Calculated properties

[phonons alone in r²SCAN, at 300 K] SrAg₅ intermetallic in P6/mmm: electron λ_mfp (300 K, r2SCAN) = 15.4 nm
[DFT (r2SCAN)] Rb2Hf2O5 in C2/m: density ρ = 5.88 g/cm^3, E_hull (compound itself excluded from the hull) = 67 meV per atom, atomisation energy per atom = 6.17 eV/atom
[hybrid DFT (HSE06)] BaMgTe2 in Pmc21: calculated lowest direct bandgap = 2.21 eV
[DFT (r2SCAN)] vanadium aluminum boride (V₈Al₃B₆) in Cmmm: calculated VBM–CBM gap = 0.00 eV
[r²SCAN+rVV10] rubidium cadmium arsenide (RbCd₄As₃) in R-3m: average C_abs/V of a small sphere in water (λ = 400–700 nm) = 7.6 μm² per μm³
[a calculation of effective masses (r²SCAN on HSE06+D3's structure, without spin-orbit coupling)] Sc2Se2BrCl in Pmm2: smallest principal effective mass of holes = 0.28 m0, VB1–VB2 splitting at the VBM = 0.51 eV, minimum energy separation to the next conduction band for states near the CBM = 0.02 eV, smallest energy separation to the next band among states near the valence band maximum = 0.33 eV, average effective mass of the heavier carrier (r2SCAN) = 1.37 m0
[r²SCAN+rVV10] lanthanum hydride (LaH) in R-3m: E_f = -0.44 eV/atom
[DFT (r2SCAN)] HfOF2 in R-3m: high-frequency dielectric constant = 2.54, frequency of the softest optical mode at the Brillouin-zone center = 59 cm⁻¹, highest zone-centre phonon wavenumber with the longitudinal-optical (LO) correction = 788 cm⁻¹
[DFT (r2SCAN)] LaRhAsO in P4/nmm: E_f = -2.17 eV/atom
[r²SCAN+D4] TaMoSe₃Cl in P3m1: density ρ = 7.26 g/cm^3, E_hull (compound itself excluded from the hull) = 20 meV per atom
[DFT (PBEsol)] Zr7Zn in Fmm2: cell volume per atom = 21.2 Å3/atom
[DFT (r2SCAN)] MgPt intermetallic in P2₁3: total solar absorptance of a smooth, flat surface = 31 %, −Re(ε)/Im(ε) at a wavelength of 633 nm = 0.69, reflectance (633 nm) = 65 %, luminous transmittance in daylight (10 nm film) = 29 %, reflectance contrast between polarisations at 633 nm = 0 points, ratio of the two largest principal plasma energies (smaller/larger) = 1
[r²SCAN+U] LiCoO2 in Fd-3m: E_f = -1.70 eV/atom; vs measured: LiCoO2 (R-3m): formation enthalpy -679.6 kJ/mol (powder, 300 K)
[r²SCAN+D4] ZnCN₂ in I-42d: electron density-of-states effective mass = 0.77 m0, minimum energy separation to the next conduction band for states near the CBM = 0.78 eV, electron effective mass in the lightest direction = 0.76 m0, heaviest principal electron mass = 0.81 m0, energy of the next band above the CBM at the same k-point, relative to the CBM = 0.89 eV, m*_DOS,h = 8.59 m0
[Boltzmann equation in PET-MAD, on a structure that the potential relaxed and DFT didn't] CaZnAsF in R-3m, temperature: 300: average lattice thermal conductivity at 300 K from the Boltzmann transport equation with a machine-learned potential = 2.59 W/(m·K), phonon thermal conductivity in the direction of highest conductivity at 300 K from Boltzmann transport calculations with an ML potential = 2.80 W/(m·K), phonon thermal conductivity κ_ph in the direction where it is lowest, from the Boltzmann equation with an ML potential at 300 K = 2.18 W/(m·K), anisotropy factor κ_lat(max)/κ_lat(min) at T = 300 K from the BTE with MLIP force constants = 1.28, isotopically pure mean κ_L at 300 K (MLIP, BTE) = 2.61 W/(m·K), average phonon linewidth-to-frequency ratio at 300 K from the Boltzmann transport equation with a machine-learned interatomic potential = 4.2 %
[r²SCAN+rVV10] NaSnCl3 in R3c: cell volume per atom = 28.3 Å3/atom
[DFT (r2SCAN)] palladium zinc selenide (Pd₅ZnSe) in P4/mmm: E_f = -0.34 eV/atom
[hybrid DFT (HSE06)] strontium palladium fluoride (SrPdF₄) in I4/mcm: calculated lowest direct bandgap = 3.61 eV
[DFT (r2SCAN)] Ba₂CaGa₆ intermetallic in P6/mmm: net magnetization = 0.00 μB per atom
[DFT (r2SCAN)] Ag₄TeSe₃S₄ in P1: net magnetization = 0.00 μB per atom
[DFT (r2SCAN)] Sr3Ga2TiO8 in P21: E_f = -2.89 eV/atom
[r²SCAN, for the best-conducting or the mean polarisation] yttrium bismuth telluride (YBi₂Te) in Cmcm: energy ħω_pl of the lowest plasma resonance (highest-conductivity or mean polarisation) = 15.30 eV
[DFT (r2SCAN)] Li₂Si₂O₅ in Ccc2: E_f = -2.83 eV/atom; vs measured: formation enthalpy -602.5 kcal/mol (298 K, crystalline, from the elements)
[a switching path (energies and Berry phases in r²SCAN)] KHTeO₃ in P2₁: intrinsic coercive field = 10.5 MV/cm
[DFT (r2SCAN)] Hg2Sb4O5Br4 in C2: cell volume per atom = 26.0 Å3/atom
[r²SCAN+D4] SiBr₂ in Cmcm: E_f = -0.70 eV/atom
[DFT (r2SCAN)] strontium platinum hydride (Sr₂PtH₆) in Fm-3m: density ρ = 5.56 g/cm^3, E_hull (compound itself excluded from the hull) = 141 meV per atom, atomisation energy per atom = 3.12 eV/atom, D(E_F) = 0.30 per eV per atom
[r²SCAN+rVV10] Hg₃SbS₄Cl in R3m: E_f = -0.33 eV/atom
[r²SCAN+rVV10, from the optical spectrum] barium magnesium rhodium hydride (BaMg₂RhH₈) in P-3m1: ħω_p (Drude) = 3.00 eV
[DFT (r2SCAN)] HfZr in P-6m2: cell volume per atom = 22.5 Å3/atom
[r²SCAN+rVV10] TaTe4 in P4/mcc: cell volume per atom = 29.4 Å3/atom; vs measured: TaTe4 (P4cc): volume 28.89 Å³/atom (diffraction)
[DFT (r2SCAN)] Sr₂SnSiO₆ in Fm-3m: maximum eigenvalue of the hole effective-mass tensor = 1.73 m0, VB1–VB2 splitting at the VBM = 0.00 eV, minimum energy separation to the next conduction band for states near the CBM = 3.28 eV, smallest energy separation to the next band among states near the valence band maximum = 0.00 eV